Simulation summary

compound; space group; system; theory; remark; result; measured
C8H16N2O8S2; P-1; pressure: 6 GPa; rVV10; doubtful: the cell isn't fully relaxed; electron effective mass 3.76 m_e; -
NiAs-type NbS; -; +3% [1-100] uniaxial strain; PET-MAD-S 1.6 (machine-learned potential); -; cell volume per atom 15.8 Å³/atom; unstrained NbS (P63/mmc): volume = 15.42 Å³/atom (diffraction)
Sn3PtS7Te; R3m; +2% uniaxial strain along [0001]; SCAN; -; calculated Eg 0.68 eV; -
Rb4OsO4; C2/m; -; r2SCAN; -; cell volume per atom 21.5 Å³/atom; -